[PET-OMat-S (machine-learned potential)] tetragonal ordered Ga0.75Al0.25 (I4/mmm), P = 4 GPa: mean atomic volume = 17 Å³ per atom
[PBEsol] tetragonal ordered Mg0.5Cd0.5S (P4/mmm): mean atomic volume = 19 Å³ per atom
[r2SCAN+D3(BJ)] hexagonal RuBr3 (P63/mcm), ε_biax = -1.2% in the (0001) plane: mean atomic volume = 26 Å³ per atom; vs experiment: unstrained RuBr3 (P63/mcm): volume 26.69 Å³/atom (293 K, diffraction)
[PBEsol] calcite-type AlBO3 (R-3c): mean atomic volume = 8 Å³ per atom; vs experiment: volume 7.91 Å³/atom (diffraction)
[PBEsol] orthorhombic GeSi2O6 (C222): mean atomic volume = 15 Å³ per atom
[PBEsol] cubic perovskite CsCdF3 (Pm-3m): mean atomic volume = 18 Å³ per atom
[PET-OMat-S (machine-learned potential)] orthorhombic Ru3Ni (Pmmm), P = 2.5 GPa: mean atomic volume = 13 Å³ per atom
[Tersoff (force field)] trigonal ordered Si0.5Ge0.5 (P-3m1), ε_biax = -2.4% in the (0001) plane: mean atomic volume = 21 Å³ per atom
[PBE+D3(BJ)-ATM] hexagonal InGaAl2N4 (P-6m2): mean atomic volume = 12 Å³ per atom
[PBEsol] trigonal LiAu2 (P-3m1), ε_biax = +3.6% in the (0001) plane: mean atomic volume = 16 Å³ per atom
[SevenNet-l3i5 (machine-learned potential)] Li4CaN2 (I41/amd), +2.4% biaxial strain in the (001) plane: mean atomic volume = 13 Å³ per atom
[PBEsol] rhombohedral PdAu (R-3m): mean atomic volume = 16 Å³ per atom
[rev-vdW-DF2] monoclinic NiN6H12O4 (C2/m): mean atomic volume = 8 Å³ per atom
[LDA] bcc Ta: mean atomic volume = 17 Å³ per atom; vs experiment: volume 18.01 Å³/atom (diffraction)
[PBEsol] tetragonal KLaZr2Se6 (P4/mmm), P = 6 GPa: mean atomic volume = 25 Å³ per atom
[PBEsol] γ′-Cu3Al: mean atomic volume = 12 Å³ per atom
[PET-OMat-S (machine-learned potential)] CdHg5Te6 (C2), +3% biaxial strain in the (001) plane: mean atomic volume = 35 Å³ per atom
[AM05] trigonal InAl5Sb6 (P31m): mean atomic volume = 30 Å³ per atom
[PBE] EuCo2Al9 (P6/mmm), +4.5% uniaxial strain along [1-100]: mean atomic volume = 18 Å³ per atom; vs experiment: unstrained EuCo2Al9 (P6/mmm): volume 17.40 Å³/atom (293 K, diffraction)
[r2SCAN] Nb: mean atomic volume = 18 Å³ per atom; vs experiment: volume 18.56 Å³/atom (diffraction)
[PBEsol] orthorhombic TiVO4 (Pmn21): mean atomic volume = 10 Å³ per atom
[r2SCAN] monoclinic InGa3Al2N6 (Pm), uniaxially strained by +1% along [010]: mean atomic volume = 12 Å³ per atom
[PBE+D3(BJ)] trigonal SnReS2Se2 (P3m1), ε_biax = +1.5% in the (0001) plane: mean atomic volume = 21 Å³ per atom
[PET-MAD-S 1.6 (machine-learned potential)] orthorhombic YSc5N6 (Pmmm), ε_biax = -0.8% in the (001) plane: mean atomic volume = 12 Å³ per atom